AM05 run on tin diselenide (I-42d) finished: volume = 33.4 Å^3/atom; vs experimental value: SnSe2 (P-3m1): volume = 25.73 Å³/atom (diffraction)
r²SCAN run on LaFeGe3 (I4mm) finished: volume = 18.8 Å^3/atom; vs experimental value: volume = 19.01 Å³/atom (295 K, diffraction)